Compound, Symmetry, Case, Method, Result, experiment
Ba2AgCoN2, Pmmm, temperature: 300, Boltzmann equation in the hybrid HSE06, average phonon broadening relative to mode frequency at 300 K from the BTE with the HSE06 hybrid functional 3.62 %; HSE06 BTE fraction of phonon thermal conductivity arising from intermode tunneling at 300 K 2.88 %, -
In2SnS, #122, -, HSE06+D3, net spin moment 0.00 μ_B/atom, -
Ta3C2O, #12, -, "r2SCAN, from the Fermi surface", average plasma frequency ωp 4.60 eV, -
Nd3GaO6, #36, -, HSE06 hybrid DFT, V/N 14.9 Å³/atom, volume 14.77 Å³/atom (diffraction)
Cu2ZnIn2S5, #8, -, r2SCAN meta-GGA, aa component of the lattice thermal conductivity tensor at 300 K (BTE with r2SCAN force constants) 8.00 W/(m K); κph(300 K) parallel to b from the Peierls–Boltzmann equation at the r²SCAN level 8.69 W/(m K); κL along c at 300 K (r2SCAN-BTE) 7.86 W/(m K); thermal-conductivity-weighted median phonon mean free path at 300 K from r2SCAN BTE calculations 180.8 nm; direction-averaged phonon thermal conductivity of the isotopically pure crystal at 300 K from the Boltzmann transport equation with r2SCAN 8.21 W/(m K); 4ph scattering rate Γ_4ph normalised by the total rate for heat-carrying modes at 300 K (BTE with r2SCAN force constants) 19.3 %, -
Nb2VC2, #160, spin-orbit: if heavy, r2SCAN meta-GGA, "electrical resistivity due to phonon scattering at 300 K in the direction of highest conductivity (r²SCAN plus any spin-orbit coupling correction) 16.39 μΩ cm; r2SCAN electrical resistivity anisotropy ratio (max/min, including any SOC correction) 1.17; Ziman resistivity ρe-ph at T = 77 K (r²SCAN plus SOC correction, if any) 1.40 μΩ cm; temperature coefficient of the phonon-limited resistivity at 300 K (r2SCAN, with any spin-orbit correction) 0.457 % per K; Drude relaxation time at 300 K (r2SCAN, with any spin-orbit correction) 11.8 fs; bare plasma frequency from the r2SCAN functional, after any correction for spin-orbit effects 4.79 eV", -
CaGa2As2, #10, -, HSE06 hybrid DFT, theoretical Eg 1.04 eV, -
Y2Sc3Rh2, #12, -, r2SCAN meta-GGA, V/N 23.0 Å³/atom, -